Calculated properties

compound & space group & system & method & remark & result & measured \\
\hline
MnOsAl & P4/nmm, no. 129 & uniaxial [100] strain of +2%, laterally clamped & r²SCAN & - & density of electronic states g(E) within roughly 0.2 eV on either side of the Fermi level 0.834 states/eV per atom; total energy per atom referenced to zero strain 6.118 meV atom⁻¹; longitudinal stress in uniaxial tension (+) or compression (−) 7.629 GPa & - \\
MgZr$_{3}$N & Pm$\bar{3}$m, no. 221 & - & LDA & - & average volume per atom 18 Å3/atom & - \\
SiGe8C & R3m & - & GGA-PBEsol & - & ΔH$_{f}$ 0.3 eV atom⁻¹ & - \\
LiGaSi$_{2}$O$_{6}$ & C222, no. 21 & in the unit cell of LiAlSi$_{2}$O$_{6}$ & HSE & - & calculated smallest valence-to-conduction band gap at the same k-point 6.765 eV & - \\
beta′-Ni$_{2}$TiAl & - & - & PET-OMat-S (machine-learned potential) & without LO-TO splitting & highest optical phonon frequency at Γ 316 cm^-1 & - \\
OsHCl$_{6}$ & C2/m, no. 12 & pressure: 2 GPa & HSE06+D3(BJ) & - & calculated electronic band gap 1.7 eV & - \\
CsTl2I3 & P-3m1 & on the lattice of CsK2I3 & HSE & - & frequency of the lowest Γ-point optical mode (negative values denote imaginary frequencies) 23.46 cm^-1 & - \\
ScHfNbO$_{6}$ & P$\bar{3}$1c, no. 163 & - & SevenNet-0 (machine-learned potential) & without LO-TO splitting & highest optical phonon frequency at Γ 675 cm^-1 & - \\
Ag$_{2}$CuZn & P4mm, no. 99 & in the unit cell of Ir$_{2}$CuZn & HSE & - & calculated electronic band gap 0.0 eV & - \\
YSc$_{3}$In$_{2}$N$_{6}$ & P3m1, no. 156 & +1.5% equibiaxial strain in (10$\bar{1}$0) & GGA-PBEsol & without LO-TO splitting & highest optical phonon frequency at Γ 601 cm^-1 & - \\
MgHfIrRh & F$\bar{4}$3m, no. 216 & - & LDA & - & frequency of the lowest Γ-point optical mode (negative values denote imaginary frequencies) 158.8 cm^-1 & - \\
In3Al2N3P2 & R3m & - & TASK & - & density of electronic states g(E) within roughly 0.2 eV on either side of the Fermi level 0.052 states/eV per atom & - \\
ZrRh$_{2}$Li & P4/mmm, no. 123 & +3.6% shear deformation between [110] and [001] & GGA-PBEsol & - & density of electronic states g(E) within roughly 0.2 eV on either side of the Fermi level 0.453 states/eV per atom; ⟨v$_{F}$⟩ 5.041 10⁵ m/s; total energy per atom referenced to zero strain 4.287 meV atom⁻¹; shear stress component 2.604 GPa & - \\
In$_{4}$SnO$_{8}$ & C2/m, no. 12 & - & GGA-PBEsol & - & Hill-averaged shear modulus G$_{H}$ 32.01 GPa; modulus of elasticity (Hill average) 81.78 GPa; Poisson's ratio from the Hill-averaged bulk and shear moduli 0.277; longitudinal wave velocity of the polycrystalline aggregate 4.062 km s⁻¹; aggregate shear-wave velocity V$_{S}$ 2.254 km s⁻¹ & - \\
rock-salt ZrC & Fm-3m & - & LDA & - & density of electronic states g(E) within roughly 0.4 eV on either side of the Fermi level 0.160 states/eV per atom & - \\
FePtCu$_{2}$ & P4mm, no. 99 & - & EAM (force field) & without LO-TO splitting & highest optical phonon frequency at Γ 272 cm^-1 & - \\
HfNiGe & P6$_{3}$mc, no. 186 & - & r²SCAN & - & ΔH$_{f}$ -0.8 eV atom⁻¹ & - \\
ordered Ba$_{0.5}$Sr$_{0.5}$MoO$_{4}$ & Pm, no. 6 & -0.8% equibiaxial strain in (100) & PET-OMAD-S (machine-learned potential) & - & total energy per atom referenced to zero strain 0.275 meV atom⁻¹; average in-plane stress (σ$_{xx}$ + σ$_{yy}$)/2 (tensile > 0) -0.341 GPa & - \\
La2PtCu & Amm2 & - & GGA-PBEsol & - & lattice parameter a 4.482 angstrom; unit-cell edge length b 3.967 angstrom; unit-cell parameter c 10.90 angstrom; calculated density 9.195 g/cc; mean nearest-neighbour distance 2.910 angstrom & - \\
SrPbWO$_{6}$ & P312, no. 149 & - & r²SCAN & without LO-TO splitting & highest optical phonon frequency at Γ 767 cm^-1 & - \\
MgTe & R$\bar{3}$m, no. 166 & uniaxially strained by -2% along [11$\bar{2}$0] & rev-vdW-DF2 & - & frequency of the lowest Γ-point optical mode (negative values denote imaginary frequencies) 59.45 cm^-1; orientation-averaged phonon thermal conductivity at 300 K 5.338 W m⁻¹ K⁻¹; phonon thermal conductivity perpendicular to the c-axis at 300 K 7.304 W m⁻¹ K⁻¹; lattice thermal conductivity κ$_{L}$ along c at 300 K 1.406 W m⁻¹ K⁻¹; lattice thermal conductivity (κ$_{xx}$ + κ$_{yy}$ + κ$_{zz}$)/3 at 300 K with one isotope per element 5.468 W m⁻¹ K⁻¹ & - \\
Ti$_{3}$Fe$_{6}$In$_{2}$Ga & Immm, no. 71 & - & r²SCAN & doubtful & mixing enthalpy with respect to Fm$\bar{3}$m TiFe$_{2}$In and Fm$\bar{3}$m TiFe$_{2}$Ga -11.62 meV atom⁻¹; Poisson's ratio from the Hill-averaged bulk and shear moduli 0.376; longitudinal wave velocity of the polycrystalline aggregate 4.637 km s⁻¹; aggregate shear-wave velocity V$_{S}$ 2.067 km s⁻¹; Debye characteristic temperature from elastic data 284.5 K & - \\
K2PdO2 & Immm & - & GGA-PBEsol & - & calculated smallest valence-to-conduction band gap at the same k-point 1.601 eV & - \\
Al4NP2As & Cm & on the lattice of Ga4NP2As & HSE & - & calculated electronic band gap 1.0 eV & - \\
ordered Ba$_{0.5}$Sr$_{0.5}$ & P6$_{3}$/mmc, no. 194 & - & GGA-PBEsol & doubtful & bulk resistivity at room temperature 63 μΩ·cm & - \\
BaAg$_{2}$SiS$_{2}$Te$_{2}$ & C2, no. 5 & +2.4% equibiaxial strain in (001) & GGA-PBEsol & - & total energy per atom referenced to zero strain 3.603 meV atom⁻¹; average in-plane stress (σ$_{xx}$ + σ$_{yy}$)/2 (tensile > 0) 0.906 GPa & - \\
ZnC$_{2}$N$_{2}$S$_{2}$ & C2/m, no. 12 & - & BEEF-vdW & - & electron band mass 1.42 m₀ & - \\
PtTe$_{2}$ & Pnnm, no. 58 & - & HSE & - & calculated electronic band gap 0.0 eV & PtTe2 (1T monolayer, P-3m1): band gap = 0.51 eV (monolayer, film, scanning tunneling spectroscopy) \\
HfZr$_{4}$Au & P4/mmm, no. 123 & - & GGA-PBEsol & - & density of electronic states g(E) within roughly 0.2 eV on either side of the Fermi level 1.056 states/eV per atom; Hill-averaged shear modulus G$_{H}$ 40.19 GPa; modulus of elasticity (Hill average) 107.7 GPa; second-order elastic constant C$_{11}$ 168.8 GPa; second-order elastic constant C$_{12}$ 58.76 GPa; second-order elastic constant C$_{13}$ 102.5 GPa & - \\
Ta4RhAu3 & I4/mmm & - & HSE & - & ΔH$_{f}$ -0.2 eV atom⁻¹ & - \\
Hf$_{3}$TaC$_{4}$ & Cmmm, no. 65 & - & r2SCAN+rVV10 & - & ΔH$_{f}$ -1.1 eV atom⁻¹ & - \\
InGaYP3 & P63mc & - & r²SCAN & - & calculated density 3.942 g/cc; mean nearest-neighbour distance 2.497 angstrom; lattice parameter a 4.133 angstrom; unit-cell parameter c 20.86 angstrom; average of the 4 shortest interatomic distances from the Y site 2.675 angstrom & - \\